Computed values

We ran DFT (PBEsol) on hexagonal WO₃ (P6/mmm, #191) (remark: doubtful: it includes the strain energy of another functional's geometry) and found that its E_form is -2.27 eV atom⁻¹. As measured, WO3 (P21/c) has a formation enthalpy of -842.9 kJ/mol. When a sheet of AuCoF6 (P-1) (1 layer) is calculated with rMS-RPBEl (remark: doubtful: it includes the strain energy of another functional's geometry), the E_form is -1.25 eV atom⁻¹. We ran DFT-LDA on Mg3TiRh4 (R-3m) (remark: doubtful: it includes the strain energy of another functional's geometry) and found that its E_form is -0.65 eV atom⁻¹. We ran DFT (PBEsol) on K₂NaP (P6₃mc, #186) and found that its E_form is -0.22 eV atom⁻¹. We ran rev-vdW-DF2 on ZrSOI₂ (P1̄, #2) and found that its E_form is -1.49 eV atom⁻¹. We ran SevenNet-0+D3(BJ) (machine-learned potential) on RbLiRhF6 (P312) and found that its E_form is -2.19 eV atom⁻¹. We ran SCAN on AuInSn (P4₂/mmc, #131) (remark: doubtful: it includes the strain energy of another functional's geometry) and found that its E_form is -0.27 eV atom⁻¹. We ran TM on MoRh₂Zn (P4/mmm, #123) (remark: doubtful: it includes the strain energy of another functional's geometry) and found that its E_form is -0.32 eV atom⁻¹. When Ca₃ZnIn₄N₄ (I4mm, #107) is calculated with AM05 (remark: doubtful: it includes the strain energy of another functional's geometry), the E_form is -0.41 eV atom⁻¹. When BaSr₂Ag₃O₆ (C2/m, #12) is calculated with SevenNet-l3i5 (machine-learned potential), the E_form is -1.45 eV atom⁻¹. When Hf₄TiC₅ (I4/m, #87) is calculated with SG4 (remark: doubtful: it includes the strain energy of another functional's geometry), the E_form is -0.96 eV atom⁻¹. When Hf₂AsP (R3̄m, #166) is calculated with DFT-LDA (remark: doubtful: it includes the strain energy of another functional's geometry), the E_form is -1.20 eV atom⁻¹.